Calculated properties

| formula | symmetry | experiment | method | remark | bulk modulus [GPa] |
|---|---|---|---|---|---|
| Mg2Zn4S2Te3Se | C2 | - | PBEsol | - | 54 |
| MgAg2TiS4 | I-42m | - | SevenNet-l3i5 (machine-learned potential) | - | 54 |
| Ti4Pt | R-3m | - | PET-OMat-S (machine-learned potential) | - | 128 |
| Ta4NbN5 | P-6m2 | - | PBEsol | - | 359 |
| Sc2InAl2N5 | I4mm | - | PBEsol | - | 208 |
| Mg3ZnSe4 | R-3m | - | PBEsol | - | 68 |
| ZrAuGa | F-43m | - | PBEsol | - | 130 |
| SrSiNb2O8 | C2/m | - | PBEsol | - | 54 |
| In2Al2AsSb3 | P-4m2 | - | PBEsol | - | 51 |
| NaBaAlH6 | F-43m | - | PET-OMAD-S+D3(BJ) (machine-learned potential) | - | 37 |
| RbSrH2F | P4/mmm | - | PBEsol | - | 27 |
| Sr3AlO | Pm-3m | - | SevenNet-l3i5 (machine-learned potential) | - | 39 |
| Zr2Ti2Ru | R-3m | - | MACE-MPA-0 (machine-learned potential) | - | 130 |
| Sc2Pd2Zn | Immm | - | PBEsol | - | 117 |
| In2SnGeSe4 | P2/m | - | HSE06 | - | 56 |
| ScNbV4 | F-43m | - | PET-OMAD-S (machine-learned potential) | doubtful: the cell is unstable against strain in DFT | 133 |
| Mn3CoSn8 | P422 | - | PBEsol | doubtful | 94 |
| HgZn3S2Se2 | Pm | - | MACE-MPA-0 (machine-learned potential) | - | 58 |
| MgLi2SbS4 | I-42m | - | PET-OMat-S (machine-learned potential) | - | 36 |
| Mg3CdSTe3 | R3m | - | HSE06 | - | 42 |
| Hf6TeSe3 | Amm2 | - | rVV10 | - | 56 |
| VNb | Cmmm | VNb (alloy, Im-3m): bulk modulus 153.8 GPa (from elastic constants measured by in-situ neutron diffraction) | PET-OMAD-S (machine-learned potential) | - | 155 |
| AlGeSe | R-3m | - | rev-vdW-DF2 | - | 35 |
| HgGaAlSeTe3 | P1 | - | PBEsol | - | 31 |